First-principles data

According to GGA-PBEsol, BaSrTi2O6 in P4/mmm (-0.8% uniaxial strain along [110]) has a volume of 12.1 Å^3/atom.
As measured, Ag2FeSnS4 (I-42m) has a volume of 22.57 Å³/atom (diffraction). At the GGA-PBEsol level, Ag2FeSnS4 in I-42m shows a volume of 21.9 Å^3/atom.
When RuNb (Pm-3m) is measured, the volume is 16.14 Å³/atom (diffraction). According to GGA-PBEsol, B2 RuNb has a volume of 15.4 Å^3/atom.
According to GGA-PBE, the sodium samarium sulfide NaSmS$_{2}$ in P4/mmm (biaxially strained by -1.6% in the (001) plane) has a volume of 22.7 Å^3/atom.